Calculated properties

Q: What does DFT (r2SCAN) give for ScAlN2 (C2/m) (remark: doubtful: it includes the strain energy of another functional's geometry)?
A: The energy of formation is -1.7 eV per atom.

Task: estimate the MACE-MPA-0 (machine-learned potential) result for Mo2RhNiAl4 (R-3m).
Answer: volume 14 Å³ per atom

Q: What does vdW-DF-cx give for CaAl₂Si₂O₈ (P-3c1) (remark: doubtful: it includes the strain energy of another functional's geometry)?
A: The energy of formation is -3.0 eV per atom.
In experiments on CaAl2Si2O8 (P-1), the formation enthalpy is -4227.9 kJ/mol (298 K).

Q: What does GW (G0W0@PBEsol) give for ordered Ge₀.₅Si₀.₅O₂ (Cmmm)?
A: The calculated band gap is 5.6 eV.

Q: What does DFT-PBEsol give for TaAl (P4/mmm) (+1% uniaxial strain along [001]) (remark: doubtful)?
A: The density of states within about 0.2 eV of the Fermi level is 0.347 states/eV per atom.

Q: What does PET-OMat-S (machine-learned potential) give for HfSi (P63/mmc) (at 1.5 GPa)?
A: The volume is 20 Å³ per atom.
In experiments on HfSi (Pnma) at ambient pressure, the volume is 16.97 Å³/atom (diffraction).

Q: What does WC give for ordered Ta₂Mo₀.₅W₀.₅Co (P4/mmm) (biaxially strained by +2.25% in the (110) plane)?
A: The net moment is 0.3 μB per atom.

Q: What does hybrid DFT (HSE06) give for a sheet of SnPt2S6?
A: The calculated smallest direct gap is 2.728 eV.